First-principles data

Within PBEsol, Ba2LaPt3Sn3 [R32] is found to have an atomic volume of 26.8 Å3/atom.
orthorhombic BeZn2S3 [Imm2] (at a pressure of 3 GPa) was studied in PET-OMAD-S (machine-learned potential), where its atomic volume equals 16.8 Å3/atom.
Within AM05, hexagonal LiSr2AgAs2 [P-6m2] is found to have an atomic volume of 23.8 Å3/atom.
orthorhombic Rb2CuAuC4 [Pmmm] (at a pressure of 1 GPa) was studied in MACE-MPA-0 (machine-learned potential), where its atomic volume equals 24.0 Å3/atom.
Within PBEsol, tetragonal NiGa2Se4 [I-4] is found to have an atomic volume of 22.2 Å3/atom.
Within PET-OMAD-S (machine-learned potential), cubic ZrPtPb [F-43m] is found to have an atomic volume of 22.1 Å3/atom.
Within AM05+U, hexagonal LaIr3B2 [P6/mmm] is found to have an atomic volume of 13.6 Å3/atom. When LaIr3B2 (P6/mmm) is measured, the volume is 13.82 Å³/atom (diffraction).
Within r2SCAN, rhombohedral Mg3Zn4S5Se2 [R3m] is found to have an atomic volume of 21.8 Å3/atom.
Within HSE06, monoclinic VMoGe4 [C2/m] is found to have an atomic volume of 14.6 Å3/atom.
Within PBEsol, SrGa2Si2 [P-3m1] is found to have an atomic volume of 21.9 Å3/atom.
Within r2SCAN+SOC, tetragonal BaLa2Ag3 [P4/mmm] is found to have an atomic volume of 29.6 Å3/atom.
Within PET-OMAD-S (machine-learned potential), tetragonal Cu3SbTe4 [I-42m] is found to have an atomic volume of 27.4 Å3/atom.
VTe4 [P4/mcc] was studied in r2SCAN, where its atomic volume equals 28.9 Å3/atom.
YPd3Al2 [P6/mmm] was studied in optB88-vdW, where its atomic volume equals 17.7 Å3/atom.
rhombohedral Cd2SeTe [R3m] (-1% [0001] uniaxial strain) was studied in PBEsol, where its atomic volume equals 31.1 Å3/atom.
tetragonal Cs2Li4Br5Cl [I-42m] (at a pressure of 0.5 GPa) was studied in PET-OMat-S+D3(BJ) (machine-learned potential), where its atomic volume equals 27.5 Å3/atom.
cubic ZrRhNiIn [F-43m] was studied in MACE-MPA-0 (machine-learned potential), where its atomic volume equals 16.8 Å3/atom.
Within MACE-MPA-0 (machine-learned potential), monoclinic Nb5Ir [P2/m] is found to have an atomic volume of 17.4 Å3/atom.
rhombohedral LiAuH2 [R-3m] (-1% [11-20] uniaxial strain) was studied in MACE-MPA-0 (machine-learned potential), where its atomic volume equals 11.1 Å3/atom.
monoclinic ZrAg2In [P2/m] was studied in PET-OMat-S (machine-learned potential), where its atomic volume equals 20.6 Å3/atom.
CaIn2SiGe [C2/m] was studied in BEEF-vdW, where its atomic volume equals 25.8 Å3/atom.
Within PBEsol+D3, CdMg3ZnS2Te3 [Cm] is found to have an atomic volume of 27.6 Å3/atom.
Within PET-OMAD-S (machine-learned potential), orthorhombic W2Ru5Cu [Amm2] is found to have an atomic volume of 13.6 Å3/atom.
trigonal Sn2HfS3Se3 [P3m1] was studied in r2SCAN+D3(BJ)-ATM, where its atomic volume equals 24.6 Å3/atom.
Within rVV10, trigonal Ge4SSe7 [P3m1] is found to have an atomic volume of 23.3 Å3/atom.
orthorhombic Fe6AlGaGe4 [Immm] was studied in SevenNet-l3i5 (machine-learned potential), where its atomic volume equals 14.6 Å3/atom.
tetragonal Ti3MoWAl [I4/mmm] was studied in HSE06, where its atomic volume equals 16.0 Å3/atom.
Within HSE06, tetragonal ScZrP2 [P4/mmm] is found to have an atomic volume of 18.3 Å3/atom.
cubic Ta3W5 [Im-3m] was studied in vdW-DF2, where its atomic volume equals 17.8 Å3/atom.
Within HSE06, trigonal Sc2HfCu2 [P-3m1] is found to have an atomic volume of 19.7 Å3/atom.
cubic MgHfIr2 [Fm-3m] was studied in PET-OMAD-S (machine-learned potential), where its atomic volume equals 15.8 Å3/atom.
Within TPSS, beta-Sn (-3.6% [100] uniaxial strain) is found to have an atomic volume of 27.6 Å3/atom. In experiments on unstrained Sn (I41/amd), the volume is 27.05 Å³/atom (diffraction).